DFT results

Calculations on GeSiC2 (P3m1) (biaxially strained by +1% in the (0001) plane) with PBEsol yield a calculated direct gap E_g,dir of 2.974 eV.

Calculations on AlGaSb2 (Cm) (biaxially strained by -2% in the (001) plane) with r²SCAN+rVV10 yield a calculated band gap of 0.00 eV.

In experiments on BiNiO3 (P-1), the ordered moment is 1.76 μB (for Ni, 5 K, neutron powder diffraction). With revPBE, we obtain for BiNiO3 (R3c) a largest single-site spin moment (m_max) of 0.671 Bohr magnetons.

With PBE, we obtain for Mn2OS (P21/m) (-2.4% equibiaxial strain in (100), other strain components zero) a net magnetization of 0.00 Bohr magnetons per atom.

In the lab, K2CO3 (P21/c) shows a volume of 15.71 Å³/atom (diffraction). With PET-MAD-S 1.6 (machine-learned potential), we obtain for K2CO3 (P63/mmc) a volume of 16.3 Å3/atom.

With PBEsol, we obtain for B2 ScRu (Pm-3m) (-1.5% uniaxial strain along [110]) a lowest optical phonon frequency at Γ (imaginary shown as negative) of 216.9 1/cm.

When unstrained CrAu4 (Au4X structure, I4/m) is measured, the ordered moment is 3.2 μB (for Cr, literature magnetic measurement). With r²SCAN, we obtain for CrAu4 (I4/m) (+1% uniaxial strain along [100]) a DOS within ~0.2 eV of E_F of 0.387 states/eV per atom, a degree of spin polarisation around E_F of 20.65 % and a largest single-site spin moment (m_max) of 3.898 Bohr magnetons.

Measurements on IrMo (Pmma) find a volume of 14.64 Å³/atom (diffraction). With PBEsol, we obtain for IrMo (P-6m2) a volume of 14.5 Å3/atom.

With PBEsol, we obtain for GeSnO4 (P312) a calculated direct gap E_g,dir of 2.509 eV.

With TPSS, we obtain for Cu3Ag2 (R-3m) ([1-100]–[0001] shear strain: +3.38%) a DOS within ~0.2 eV of E_F of 0.285 states/eV per atom.

Calculations on Sn4Ge4Te9S3 (P1) (-1.5% strain applied along the [100] axis) with HSE06@PBE yield a calculated band gap of 0.72 eV.

Calculations on Ge6C5 (C2/m) with PBE (remark: doubtful: it includes the strain energy of another functional's geometry) yield a formation enthalpy of 1.15 eV per atom.

When AlAs (F-43m) is measured, the volume is 22.67 Å³/atom (diffraction). Calculations on zinc-blende aluminum arsenide with TPSS yield a volume of 23.2 Å3/atom.

With HSE06, we obtain for GeTiO4 (F-43m) (with the lattice vectors of GeSiO4) a calculated band gap of 7.01 eV.

With r²SCAN, we obtain for W2CdMgO8 (P2) (+3.6% strain applied along the [001] axis) (remark: doubtful) a hole effective mass (harmonic mean over directions) of 1.905 m_e.

Calculations on Mo4W2TaTi (P4/mmm) with vdW-DF2 yield a calculated band gap of 0.00 eV.

With LDA, we obtain for YCl (yttrium monochloride) (R-3m) a volume of 25.7 Å3/atom.

Experimentally, In2Au3 (P-3m1) has a = 4.537, c = 5.659 Å (X-ray diffraction). With PBEsol, we obtain for In2Au3 (P-3m1) an a-axis length of 4.591 Å, a c of 5.662 Å, a crystallographic density D_x of 13.18 g/cm3 and a ⟨d_NN⟩ of 2.781 Å.

With rev-vdW-DF2, we obtain for MoSeTe (P-6m2) (biaxially strained by -1% in the (0001) plane) an a-axis length of 3.381 Å, a c of 13.61 Å, a crystallographic density D_x of 7.456 g/cm3, a ⟨d_NN⟩ of 2.632 Å, a minimum first-shell distance around Te of 2.707 Å and a longest center-to-vertex distance in the Te coordination polyhedron of 2.707 Å.

With HSE06@PBE, we obtain for Zr3HfO8 (Amm2) (biaxially strained by -1.5% in the (001) plane) a calculated band gap of 6.24 eV.

Calculations on NbMoS4 (P-6m2) (with the lattice vectors of MoReS4) with PBE+D3(BJ) yield a DOS within ~0.2 eV of E_F of 0.411 states/eV per atom.

Calculations on TiTaSi2 (Cmmm) (-3% equibiaxial strain in (001), other strain components zero) with r²SCAN yield a calculated band gap of 0.00 eV.

With PBEsol, we obtain for Sn2GeSi (P-4m2) (+1% equibiaxial strain in (001), other strain components zero) a ⟨d_NN⟩ of 2.631 Å, a minimum first-shell distance around Sn of 2.624 Å and a longest center-to-vertex distance in the Sn coordination polyhedron of 2.654 Å.

With PBEsol, we obtain for InScY2N4 (R3m) a C13 of 95.32 GPa, a C33 of 339.9 GPa, a C44 of 95.85 GPa, a Poisson's ratio ν_H in the Hill approximation of 0.250, a longitudinal acoustic velocity (polycrystalline average) of 7.207 km/s and a v_t (polycrystal) of 4.161 km/s.

Experimentally, SrHfO3 (monoclinic) has a formation enthalpy of -1783.6 kJ/mol, or -3.6972 eV/atom (298 K). Calculations on SrHfO3 (strontium hafnate) (Cmcm) with r²SCAN+rVV10 (remark: doubtful: it includes the strain energy of another functional's geometry) yield a formation enthalpy of -3.81 eV per atom.

Experiment gives ZnS (F-43m) a longitudinal speed of sound of 5.4 km/s (from the elastic moduli and density), a transverse speed of sound of 2.56 km/s (sphalerite) and a Debye temperature of 315 K (cubic, 300 K). With PET-OMat-S (machine-learned potential), we obtain for zinc-blende ZnS a longitudinal acoustic velocity (polycrystalline average) of 5.340 km/s, a v_t (polycrystal) of 2.894 km/s and a θ_D^el of 352.9 K.

With PBEsol, we obtain for NiCo3Ge4 (R3) (biaxially strained by +1.6% in the (0001) plane) a volume of 12.3 Å3/atom.

Calculations on LiEuIr (Pnma) with PBE+U yield an a-axis length of 7.220 Å, a lattice parameter b of 4.172 Å and a c of 8.190 Å.

With PET-OMAD-S (machine-learned potential), we obtain for Nb4NaO5F (P4/mmm) a volume of 12.8 Å3/atom.

With PBEsol, we obtain for MgGeTi2O6 (R3) (biaxially strained by -1.5% in the (11-20) plane) a calculated direct gap E_g,dir of 1.864 eV.

With r²SCAN, we obtain for InGaPSb (R3m) a calculated direct gap E_g,dir of 0.348 eV.

Calculations on HgS2 (Pa-3) with PBE yield a volume of 23.3 Å3/atom.